Computed values

formula	symmetry	case	theory	remark	result	measured
Ti3Au2Pb	P4/mmm	-	MACE-MPA-0 (machine-learned potential)	-	largest normal-mode wavenumber at the simulation cell's Brillouin-zone center 201.8 cm-1	-
YLaCu	Cmcm	-	r2SCAN meta-GGA	-	calculated band gap 0.0 eV	-
Rb6OTe2	P-3m1	-	r²SCAN+D3(BJ)-ATM	-	minimum optical phonon frequency ω_min at the Γ point (imaginary modes negative) 29.42 cm-1; one-third of the trace of the high-frequency dielectric tensor 3.725; orientationally averaged refractive index in the long-wavelength limit 1.930	-
V4Mn2Ir5Ru	I4/mmm	-	DFT (PBEsol)	doubtful: the cell and its end members may not have kept one structure	excess enthalpy over a mechanical mixture of P4/mmm V2MnRu3 and P4/mmm V2MnIr3 -1.090 meV/atom	-
SrIn2P2	P63/mmc	-	DFT-LDA	-	V/N 25 Å³/atom	volume = 25.86 Å³/atom (90 K, diffraction)
PbCd2Se3	Imm2	with the lattice vectors of PbCd2S3	DFT (PBEsol)	-	minimum optical phonon frequency ω_min at the Γ point (imaginary modes negative) -36.94 cm-1; one-third of the trace of the high-frequency dielectric tensor 8.014; orientationally averaged refractive index in the long-wavelength limit 2.831	-
AgBiW2O8	P-1	-	HSEsol	without LO-TO splitting	highest optical phonon frequency at Γ 922 cm-1	-
HfZrSnTe6	P3m1	-	optB88-vdW	-	calculated band gap 0.0 eV	-
CuAg2Sn	I4/mmm	-	optB88-vdW	doubtful	average vF 9.661 10⁵ m/s	-
SnSc4S7	P-3m1	-	DFT-LDA	-	C13 21.20 GPa; C33 64.81 GPa; C44 14.55 GPa; νH 0.272	-
RbTlInNbTe4	I222	-	LAK	doubtful: it includes the strain energy of another functional's geometry	E_f -0.6 eV/atom	-
PNO	I212121	+2% equibiaxial strain in (010)	DD-r²SCANH	-	calculated Eg^dir 8.821 eV	-